ordered Sc0.8Al0.2N in C2/m, No. 12
functional: SevenNet-l3i5+D3(BJ) (machine-learned potential)
remark: without LO-TO splitting
maximum zone-center phonon frequency (no LO-TO splitting): 698 cm-1

strontium pyrotantalate (Sr2Ta2O7) in Fd-3m, No. 227
functional: MACE-MPA-0+D3(BJ) (machine-learned potential)
remark: without LO-TO splitting
maximum zone-center phonon frequency (no LO-TO splitting): 805 cm-1

R8 elemental silicon in R-3, No. 148, biaxial ε∥ = +1%, (0001) plane
functional: PBEsol
remark: without LO-TO splitting
maximum zone-center phonon frequency (no LO-TO splitting): 472 cm-1
experiment: unstrained Si (Fd-3m): highest zone-centre phonon = 520 cm⁻¹ (Raman scattering)

KSrCO3F in P-6m2, No. 187
functional: PBE
remark: without LO-TO splitting
maximum zone-center phonon frequency (no LO-TO splitting): 1400 cm-1

TaW2Mo in P2/m, No. 10
functional: SevenNet-0 (machine-learned potential)
remark: without LO-TO splitting
maximum zone-center phonon frequency (no LO-TO splitting): 184 cm-1

ordered Zr0.75Hf0.25O2 in P-43m, No. 215
functional: PBEsol
remark: without LO-TO splitting
maximum zone-center phonon frequency (no LO-TO splitting): 720 cm-1

silicon dioxide (SiO2) in P6_522, No. 179, +1.5% axial strain in the [0001] direction
functional: PBEsol
remark: without LO-TO splitting
maximum zone-center phonon frequency (no LO-TO splitting): 1234 cm-1
experiment: unstrained SiO2 (P42/mnm): highest zone-centre phonon = 966.2 cm⁻¹ (Raman)

molybdomenite (lead(II) selenite), (001) in-plane biaxial strain of +1.6%, no out-of-plane cell relaxation
functional: rVV10
remark: without LO-TO splitting
maximum zone-center phonon frequency (no LO-TO splitting): 720 cm-1

C40 chromium disilicide in P6_222, No. 180
functional: LDA
remark: without LO-TO splitting
maximum zone-center phonon frequency (no LO-TO splitting): 486 cm-1
experiment: highest zone-centre phonon = 456 cm⁻¹ (the highest Raman-active mode, at 295 K, by Raman spectroscopy, on a single crystal)

tantalum monoarsenide (TaAs) in I4_1md, No. 109, (001) in-plane biaxial strain of -2.25%, no out-of-plane cell relaxation
functional: PBE
remark: without LO-TO splitting
maximum zone-center phonon frequency (no LO-TO splitting): 272 cm-1
experiment: unstrained TaAs (non-centrosymmetric body-centred tetragonal, I41md): highest zone-centre phonon = 260.9 cm⁻¹ (single crystal, 300 K, polarized Raman scattering)

Sn2NCl in R-3m, No. 166
functional: LDA
remark: without LO-TO splitting
maximum zone-center phonon frequency (no LO-TO splitting): 279 cm-1

AlBNAs in R3m, No. 160, (10-10) in-plane biaxial strain of -2.25%, no out-of-plane cell relaxation
functional: PBEsol
remark: without LO-TO splitting
maximum zone-center phonon frequency (no LO-TO splitting): 900 cm-1

Ru4Rh2CoIrAl8 in Cmmm, No. 65
functional: SevenNet-l3i5 (machine-learned potential)
remark: without LO-TO splitting
maximum zone-center phonon frequency (no LO-TO splitting): 414 cm-1

InGaTe2 in I4/mcm, +2.4% biaxial strain in the (001) plane
functional: PBEsol
remark: without LO-TO splitting
maximum zone-center phonon frequency (no LO-TO splitting): 219 cm-1

YSn3 in Fm-3m, No. 225, under 2 GPa pressure
functional: PBEsol
remark: without LO-TO splitting
maximum zone-center phonon frequency (no LO-TO splitting): 116 cm-1

ordered K0.5Li0.5Te in P6_3/mmc, No. 194, under 2 GPa pressure
functional: PBE+D4
remark: without LO-TO splitting
maximum zone-center phonon frequency (no LO-TO splitting): 202 cm-1